Simulation summary

r²SCAN predicts that the Ni-Au-Ga compound Ni6Au3Ga2 (P-1) has an atomic volume of 13.1 Å3/atom.

HSE06 predicts that CuAlCl4 (P-42c) has an atomic volume of 26.7 Å3/atom. Measurements on CuAlCl4 (Pna21) find a volume of 25.06 Å³/atom (293 K, diffraction).

r²SCAN gives the (0001) surface of Sc6In2N5 (P63/mmc) a specific surface energy of 0.69 J/m².

r²SCAN+rVV10 predicts that the lanthanum magnesium antimonide LaMg3Sb3 (R-3) has a formation energy of -0.79 eV atom⁻¹.

r²SCAN predicts that YAlO3 (yttrium monoaluminate) (R-3c) has a calculated bandgap energy of 5.67 eV.

r²SCAN predicts that NbZnGaAl (Pmmm) has a net spin moment of 0.00 μB per atom.

r²SCAN predicts that the sodium indium telluride Na2In2Te3 (C2/m) has a net spin moment of 0.00 μB per atom.

r²SCAN gives the lutetium protactinium oxide LuPaO4 (C2/m) a net spin moment of 0.00 μB per atom.